The (0 0 1) surface of intermetallic La2In3Sn3 [P4mm] was studied in r²SCAN, where its surface energy equals 0.81 J/m2.

ZnAl2GeN4 [I-42m] (temperature: 300) was studied in HSE06, where its lattice thermal conductivity in its best direction at 300 K by the Boltzmann equation in HSE06 equals 83.46 W/(m K), its mean lattice thermal conductivity with one isotope of each element at 300 K by the Boltzmann equation in HSE06 equals 88.83 W/(m K), its share of the heat-carrying phonons' scattering that is by four-phonon collisions at 300 K by the Boltzmann equation in HSE06 equals 2.5 %, its free path beyond which half of the heat is carried at 300 K by the Boltzmann equation in HSE06 equals 331.8 nm, its lattice thermal conductivity along a at 300 K by the Boltzmann equation in HSE06 equals 83.46 W/(m K) and its lattice thermal conductivity along b at 300 K by the Boltzmann equation in HSE06 equals 83.46 W/(m K).

Hf2Te [P63/mmc] was studied in r²SCAN, where its volume equals 23.5 Å³/atom.

Within HSE06, bismuth tungsten oxide (Bi2WO6) [C2/m] is found to have a birefringence at 248 nm on HSE06's bands of 0.245 and a refractive index at 248 nm on HSE06's bands of 3.20.

palladium gallium telluride (Pd2GaTe) [P21/c] was studied in r²SCAN+rVV10, where its bulk modulus equals 103 GPa.

The (001) surface of Ba2Zn [I4/mmm] was studied in r²SCAN+rVV10, where its surface energy equals 0.33 J/m2.

The (1 1 1) surface of intermetallic ScRuZn2 [Fm-3m] was studied in r²SCAN, where its work function equals 3.36 eV.

YNi2B2C [I4/mmm] was studied in r²SCAN, where its volume equals 10.7 Å³/atom.

Within Meep, on r²SCAN+rVV10, Nd3AsSe2 [Immm] (gap: HSE06, wavelength: 193, period: 100, width: 30, height: 150) is found to have a wire-grid extinction ratio at 193 nm of 25.7 dB and a wire-grid transmittance at 193 nm of 29 %.

Within r²SCAN, intermetallic FeAl [P4/mmm] is found to have a formation energy of -0.20 eV/atom. As measured, FeAl (B2, Pm-3m) has a formation enthalpy of -50 kJ/mol.

gallium sulfide (GaS) [R3m] was studied in r²SCAN, where its net magnetic moment equals 0.00 μB/atom.

intermetallic Sc3PtCu2 [P-3m1] (spin-orbit: if heavy) was studied in the Boltzmann equation for a metal (on r²SCAN's electron-phonon coupling, with PBEsol's spin-orbit correction), where its phonon-limited resistivity at 300 K equals 28.50 μΩ cm, its phonon-limited resistivity at 300 K along the best direction in r2SCAN, with any correction for spin-orbit coupling equals 27.96 μΩ cm, its ratio of the highest to the lowest resistivity by direction in r2SCAN, with any correction for spin-orbit coupling equals 1.06, its mean free path of electrons at 300 K in r2SCAN, with any correction for spin-orbit coupling equals 5.7 nm, its Drude lifetime of the electrons at 300 K in r2SCAN, with any correction for spin-orbit coupling equals 10.9 fs and its resistivity at 300 K of a square wire 8 nm wide in r2SCAN, with any correction for spin-orbit coupling equals 47.3 μΩ cm.

Within r²SCAN, As3Se2 [R-3m] is found to have a phonon-limited resistivity at 300 K along the best direction of 57.27 μΩ cm.

lanthanum aluminum carbide (La3AlC3) [Pmma] was studied in r²SCAN, where its bulk modulus equals 64 GPa.

manganese iron cobalt germanide (MnFe2Co4Ge) [I4/mmm] was studied in r²SCAN, where its volume equals 11.5 Å³/atom.

orthorhombic InVO4 was studied in r²SCAN (remark: without LO-TO splitting), where its highest zone-center phonon frequency equals 943 cm-1. Experimentally, InVO4 (Cmcm) has a highest zone-centre phonon of 918 cm⁻¹ (Raman).

The (11-20) surface of intermetallic Ba3Ag3Au2 [P-62m] was studied in r²SCAN, where its surface energy equals 0.52 J/m2.

Within r²SCAN+rVV10, Cu2HgSiTe3Se [Cm] is found to have a bulk modulus of 59 GPa.

copper zinc gallium telluride (CuZn2GaTe4) [I-42m] was studied in phonons at Γ and the response to a field (r²SCAN+rVV10), where its static permittivity, as AMSET was given it equals 11.5 and its polar phonon's effective energy equals 24 meV.

Within r²SCAN, the (02-21) surface of intermetallic Sc2RuZn3 [R-3m] is found to have a work function of 3.75 eV.

The (3 1 0) surface of inverse perovskite Ti3InN was studied in PBEsol, where its surface energy equals 2.17 J/m2.

The (1 1 0) surface of B2 ScMg [Pm-3m] was studied in r²SCAN, where its surface energy equals 1.18 J/m2.

The (1 0 2) surface of intermetallic Ba3Sn2 [P4/mbm] was studied in r²SCAN+rVV10, where its surface energy equals 0.62 J/m2.

Within r²SCAN, the (100) surface of GaOF [P41212] is found to have a surface energy of 0.92 J/m2.